Simulation summary

Calculations on klockmannite CuSe (at 5 GPa) with GGA-PBE yield a cell volume per atom of 20 Å³ per atom. In experiments on CuSe (P63/mmc) at ambient pressure, the volume is 19.31 Å³/atom (diffraction).
With r²SCAN, we obtain for B1 YAs a K$_{0}$ of 82 GPa.